| crystal | symmetry | case | method | remark | result | expt. |
|---|---|---|---|---|---|---|
| orthorhombic NiNbSi2 | Pmmm, #47 | - | MACE-MPA-0 (machine-learned potential) | doubtful: it relaxed to a cell whose proportions differ from the given one's by over 8% | shear modulus (Hill average) 37.95 GPa; Young's modulus (Hill average) 107.0 GPa; Poisson's ratio (Hill average) 0.409; longitudinal speed of sound in a polycrystal 6.165 km/s; transverse speed of sound in a polycrystal 2.417 km/s; elastic Debye temperature 344.4 K | - |
| rhombohedral ordered ZnSn0.5Ge0.5O3 | R3, #146 | - | DFT-r2SCAN | - | computed smallest direct gap 2.188 eV | - |
| ZrTiO4 | I-4m2 | -1% biaxial strain in the (001) plane | DFT (LDA) | - | computed band gap 2.32 eV | unstrained ZrTiO4 (alloy, Pbcn): band gap 3.65 eV (diffuse reflectance at room temperature) |
| trigonal ordered Cd0.5Hg0.25Zn0.25Te | P3m1, #156 | - | r²SCAN+rVV10 | doubtful: it includes the strain energy of another functional's geometry | energy of formation -0.40 eV per atom | - |
| rhombohedral TiCrC2 | R-3m, #166 | +1% biaxial strain in the (0001) plane | DFT-PBEsol | - | density of states within about 0.2 eV of the Fermi level 0.526 states/eV per atom; mean Fermi velocity 2.741 10⁵ m/s; energy relative to the unstrained cell 3.484 meV/atom; mean in-plane stress, positive in tension 6.107 GPa | - |
| coesite (SiO2) | - | +2.25% biaxial strain in the (001) plane | PET-OMat-S (machine-learned potential) | - | energy relative to the unstrained cell 7.893 meV/atom; mean in-plane stress, positive in tension 4.746 GPa | - |
| monoclinic ZrI4 | P2/c, #13 | - | DFT (LDA) | - | computed smallest direct gap 1.720 eV | - |
| tetragonal PbCdSe2 | I4/mcm, #140 | - | DFT-PBE | - | energy of formation -0.45 eV per atom | - |
| BiNbO4 | Cmmm | at 8 GPa | HSE03 | - | computed band gap 1.96 eV | BiNbO4 (phase not stated) at ambient pressure: band gap 3.5 eV |
| NaCl-type SrTe | - | -1% uniaxial strain along [111] | CHGNet 0.3.0 (machine-learned potential) | - | volume 37.5 Å³ per atom | - |
| monoclinic ordered Zr0.25Hf0.75Si | Pm, #6 | -1.2% biaxial strain in the (001) plane | DFT-PBE | - | longest distance from Zr to its first shell of neighbours 2.917 Å; strain normal to the (001) plane 1.024 % | - |
| tetragonal AlBN2 | P-4m2, #115 | +2% biaxial strain in the (110) plane | DFT-PBEsol | doubtful | mean electron mass 0.42 electron masses | - |
| GeTe | - | two-dimensional structure, -0.5% biaxial strain in its plane | PBE+SOC | - | ionization potential 3.86 eV | - |
| trigonal InGa4AlN6 | P3m1, #156 | - | PET-OMAD-S (machine-learned potential) | - | bulk modulus 170 GPa | - |
| trigonal PbZnSeTe | P3m1, #156 | - | r²SCAN+rVV10 | - | volume 33.2 Å³ per atom | - |
| monoclinic ordered Sn0.5GeSi1.5N4 | Pm, #6 | - | DFT-PBE | doubtful | hole mass (harmonic mean over directions) 1.907 m_e | - |